DFT results

Sc₂RuIn (P4/mmm, no. 123), at 4.5 GPa
functional: DFT-HSE06
density of states within about 0.2 eV of the Fermi energy: 0.226 states/eV per atom
Fermi velocity averaged over the Fermi surface: 7.587 10⁵ m/s

Ti₆Ga₂C (P6̄2m, no. 189)
functional: DFT-PBEsol
volume per atom: 14.4 Å3/atom

AlBN₂ (P3m1, no. 156), -0.5% (0001) biaxial strain
functional: DFT-r2SCAN
cell length a: 2.843 Å
unit-cell edge length c: 4.656 Å
density: 3.352 g/cm3
average nearest-neighbor distance ⟨dNN⟩: 1.639 Å
shortest bond length from Al to its first coordination sphere: 1.792 Å
maximum first-shell Al–neighbour separation r_max: 1.882 Å

CuHg₂BS₄ (I4̄, no. 82)
functional: DFT-HSE06
volume per atom: 19.3 Å3/atom

Cs₄BeP₂ (R3̄m, no. 166)
functional: DFT-PBEsol
E_f: -0.38 eV/atom

AlSi₅Mo₂Ru₄ (I4/mmm, no. 139)
functional: DFT-PBEsol
E_f: -0.56 eV/atom

Rh₂Sb (Fm3̄m, no. 225)
functional: OFR2
density of states within about 0.2 eV of the Fermi energy: 0.410 states/eV per atom
Fermi velocity averaged over the Fermi surface: 7.204 10⁵ m/s

Zr3Pd4Bi3As (I222)
functional: DFT-PBEsol
bulk modulus: 106 GPa

VZrPtS6 (P3m1)
functional: DFT (LDA)
magnetic moment per atom: 0.12 Bohr magnetons per atom

Pd₂Tl₃ (P3̄m1, no. 164)
functional: DFT-r2SCAN
density: 12.34 g/cm3
average nearest-neighbor distance ⟨dNN⟩: 2.826 Å
cell length a: 4.761 Å
unit-cell edge length c: 5.664 Å
mean first-shell distance ⟨R⟩ for the Tl site: 3.078 Å

InGaPAs (Pmm2)
functional: DFT-HSE06
calculated lowest direct bandgap: 1.113 eV

ordered Ga₀.₈Al₀.₂Sb (Imm2, no. 44), strained +4.5% in shear between [001] and [010]
functional: DFT-r2SCAN
lowest zone-center optical phonon frequency (negative if imaginary): 49.86 cm-1

AgMgZnGaS4 (I-4)
functional: r²SCAN+D4
average electron effective mass: 0.22 mₑ

Cu₃P (Pm3̄m, no. 221)
functional: DFT-r2SCAN
volume per atom: 20.4 Å3/atom
expt.: Cu3P (P63cm): volume = 12.61 Å³/atom (diffraction)

ordered GaP₀.₅As₀.₅ (P3m1, no. 156)
functional: DFT-HSE06
calculated electronic band gap: 1.70 eV
expt.: GaP0.5As0.5 (alloy, F-43m): band gap = 2.0 eV (300 K)

ZnO, +1.6% (101̄0) biaxial strain
functional: DFT-r2SCAN
calculated lowest direct bandgap: 1.142 eV
expt.: unstrained ZnO (P63mc): band gap = 3.2 eV (bulk)